Calculated properties

formula, space group, system, functional, result, observed
Cu3Pd4As, "I4/mmm, No. 139", -, r2SCAN, cell parameter a 4.391 Å; c-axis lattice parameter 11.34 Å, -
Pd13Pt3, "Amm2, No. 38", "Au(Pd) defect (site 2 of 7), 1 in 26", r2SCAN, cell parameter a 7.871 Å; b lattice parameter 7.821 Å; c-axis lattice parameter 7.823 Å; average of the 12 shortest interatomic distances from the doping site 2.787 Å; relative change in volume per atom 0.539 %, -
Fe2Ni9As, P4/mmm, "Bi substituting for As, 1 in 4", PBEsol, cell parameter a 3.525 Å; c-axis lattice parameter 10.61 Å; average of the 12 shortest interatomic distances from the doping site 2.616 Å; relative change in volume per atom 1.891 %, -
PbPdF6, "R-3, No. 148", "Br(F) defect, 1 in 24", PBEsol, cell parameter a 5.581 Å; c-axis lattice parameter 14.90 Å; mean dopant–nearest-neighbour distance 2.371 Å; relative change in volume per atom 3.389 %, -
Zn7Ga3, P-1, -, PBEsol, cell parameter a 3.821 Å; b lattice parameter 5.115 Å; c-axis lattice parameter 8.106 Å; ρ_calc 7.274 g/cm³; mean nearest-neighbor separation 2.554 Å; shortest interatomic distance 2.549 Å, -
Ce2Si7, "Cmmm, No. 65", "Ga(Si) defect (4-fold site), 1 in 28", r2SCAN, cell parameter a 7.063 Å; b lattice parameter 9.935 Å; c-axis lattice parameter 4.446 Å; average of the 4 shortest interatomic distances from the doping site 2.591 Å; relative change in volume per atom 0.435 %, -
silver tricyanomethanide, "Ima2, No. 46", -, rVV10, cell parameter a 7.907 Å; b lattice parameter 9.652 Å; c-axis lattice parameter 6.439 Å, "a = 8.064, b = 9.777, c = 6.279 Å (single crystal, 100 K, single-crystal X-ray diffraction, on the paper's own axes)"
VHf6CN6, "I4/mmm, No. 139", "W(Hf) defect (site 3 of 3), 8.33% W", r2SCAN, cell parameter a 3.153 Å; c-axis lattice parameter 31.69 Å; average of the 6 shortest interatomic distances from the doping site 2.249 Å; relative change in volume per atom -0.819 %, -